Calculated properties

1. monoclinic Ge2SiN4 (P21/m, #11), (101)-oriented surface: DFT (r2SCAN) surface energy 1.6 J/m²
2. tetragonal ThGdLa22O32Cl8 (P4mm, #99): DFT (r2SCAN) energy of formation -3.6 eV per atom
3. tetragonal Pt5ZrSi (P4/mmm, #123), (113)-oriented surface: DFT (r2SCAN) work function 5.1 eV
4. orthorhombic MoTaCN (Pmm2, #25): DFT (r2SCAN) density 11.88 g/cm³, energy above competing phases 22 meV/atom, cohesive energy 7.21 eV/atom, states at Fermi level 0.08 per eV per atom
5. triclinic V2Ba2O7 (P-1, #2): DD-RSH-CAM with spin-orbit coupling calculated band gap 7.2 eV [lab value: band gap = 3.09 eV (powder, UV-visible absorption edge)]
6. monoclinic Ga2MgCaLi2N4 (Pc, #7): HSEsol volume 11 Å³ per atom
7. orthorhombic IrFeSi (Pnma, #62), (100)-oriented surface: DFT (r2SCAN) surface energy 2.0 J/m²
8. tetragonal BiRh3Mn2 (P4/nmm, #129): DFT (r2SCAN) energy of formation -0.3 eV per atom
9. tetragonal AlLaLi2Te4 (I-42m, #121): r2SCAN+rVV10 bulk modulus 38 GPa
10. Zr3Ta6PbSnC7 (P3m1): DFT (r2SCAN) net moment 0.0 μB per atom
11. tetragonal GaZn2Li5N4 (I-4, #82): DFT (r2SCAN) net moment 0.0 μB per atom
12. rhombohedral Al3CuSc2 (R-3m, #166), (20-25)-oriented surface: DFT (r2SCAN) surface energy 1.6 J/m²
13. monoclinic KGeTaO5 (P21/c, #14): DFT (r2SCAN) net moment 0.0 μB per atom
14. trigonal MgBe2P2O8 (P-3, #147): DFT (r2SCAN) density 2.99 g/cm³, energy above competing phases -25 meV/atom, cohesive energy 5.77 eV/atom
15. Cs2AuH2 (I4/mmm), (001) surface: r2SCAN+rVV10 surface energy 0.3 J/m²
16. cubic WRbO3 (Pm-3m, #221): DFT (r2SCAN) net moment 0.0 μB per atom
17. monoclinic Nb3BiNa11KO16 (C2, #5): hybrid DFT (HSE06) calculated least direct gap 3.96 eV
18. monoclinic Ni3CoSi4 (P21/m, #11), (012)-oriented surface, non-spin-polarized: DFT (r2SCAN) surface energy 1.8 J/m²
19. orthorhombic AlZn2LiO4 (Pmn21, #31): hybrid DFT (HSE06) net moment 0.0 μB per atom
20. triclinic HgC12F23 (P-1, #2): rev-vdW-DF2 density 2.65 g/cm³, energy above competing phases 405 meV/atom
21. orthorhombic Al3Mo (Immm, #71), (112)-oriented surface: DFT (r2SCAN) work function 4.5 eV
22. tetragonal DySF (P4/nmm, #129): r2SCAN+rVV10 energy of formation -3.4 eV per atom
23. monoclinic HfSc15Zn7RbO32 (Cm, #8): r2SCANh net moment 0.0 μB per atom
24. tetragonal AlZnPt2 (I4/mmm, #139), (112)-oriented surface, sites: 1: RPA, on RPBE's structures adsorption energy of H in the RPA -0.30 eV
25. TiNb2Co2NiSi3 (P21/c), (011) surface, no spin: DFT (r2SCAN) surface energy 2.7 J/m²
26. trigonal ZrBeN2 (P3m1, #156), (01-12)-oriented surface: DFT (r2SCAN) surface energy 1.3 J/m²
27. TeO3 (R-3c), (21-31) surface: DFT (r2SCAN) ionization potential 6.3 eV
28. Mg8Hg3Al2Se12S2 (P-4m2), (001) surface: HSE06, as a correction to r2SCAN+rVV10 ionisation energy by HSE06 at the most stable face 7.45 eV, electron affinity by HSE06 5.85 eV
29. orthorhombic Sc3O4F (Pnma, #62): DFT (r2SCAN) density 3.39 g/cm³, energy above competing phases 35 meV/atom, cohesive energy 6.94 eV/atom
30. TlIn5GaO9F3 (P1): r2SCAN+rVV10 shear modulus 57 GPa, Young's modulus 152 GPa
31. tetragonal Hg2Os2Zr3 (P4/mmm, #123): DFT (r2SCAN) energy of formation -0.4 eV per atom
32. Ca4Sb2Te (I-42d): r2SCAN+rVV10 shear modulus 27 GPa, Young's modulus 66 GPa